r²SCAN gives triclinic Cd3Ru2O9 (#2) a calculated electronic band gap of 0.48 eV.

r2SCAN+rVV10 predicts that rhombohedral ordered SiTe0.875Se0.125 (#160) has a theoretical density of 5.08 g/cm³, an energy above the convex hull of competing phases of 341 meV atom⁻¹ and a cohesive energy of 3.45 eV per atom.

optB86b-vdW predicts that rhombohedral In3Se4 (#166) has an average volume per atom of 25.4 A^3/atom.

PBEsol gives tetragonal YScZn (#129) a theoretical density of 4.91 g/cm³, an energy above the convex hull of competing phases of 42 meV atom⁻¹ and a D(EF) of 1.14 per eV per atom.

r²SCAN predicts that the (001) facet of orthorhombic ordered TiGe1.5Si0.5 (#20) has a specific surface energy of 1.74 J m⁻².

r2SCAN+rVV10 predicts that the (11-23) facet of rhombohedral Ta7W (#166) has a specific surface energy of 3.19 J m⁻².

DD-r2SCANH with spin-orbit coupling gives monoclinic La2Bi4O9 (#5) a difference between the lowest direct and fundamental band gaps (E_dir − Eg) in DD-r2SCANH of 0.10 eV.

Boltzmann equation in PET-MAD, on a structure that the potential relaxed and DFT didn't gives cubic KTaO3 (temperature: 300) a mean phonon thermal conductivity κph at room temperature from the Peierls-Boltzmann equation with a learned interatomic potential of 5.47 W/(m K), a BTE-calculated κ_latt in the direction of easiest heat flow at room temperature (ML interatomic potential) of 5.47 W/(m K), a lowest principal lattice thermal conductivity (LTC) at room temperature from a phonon BTE calculation with a machine learning potential (MLP) of 5.47 W/(m K), a highest-to-lowest directional ratio of lattice thermal conductivity κl at room temperature obtained by solving the BTE with a machine learning potential (MLP) of 1.00, a Tr(κL)/3 of the isotope-pure crystal at room temperature from the phonon Boltzmann equation with an ML interatomic potential of 5.48 W/(m K) and an average phonon linewidth as a percentage of frequency at room temperature from a BTE calculation with a machine learning potential (MLP) of 6.42 %. Experimentally, KTaO3 (Pm-3m) has a thermal conductivity of 13.1 W/(m K) (300 K).

strained cells' levels (r2SCAN, without spin-orbit coupling) predicts that tetragonal Bi2OS2 (#129) has a hole deformation potential of 3.2 eV.

r2SCAN+rVV10 gives the (111) surface of double perovskite Cs2AgAsCl6 (Fm-3m) (remark: may be polar) a specific surface energy of 0.46 J m⁻².

r2SCAN+rVV10 gives 2H epsilon-GaSe a bulk modulus B of 32 GPa. Experimentally, GaSe (P-6m2) has a bulk modulus of 35.5 GPa (synchrotron X-ray diffraction in a diamond anvil cell).

r2SCAN+rVV10 predicts that monoclinic Ag2GeTeS2 (#9) has a formation enthalpy of -0.18 eV per atom.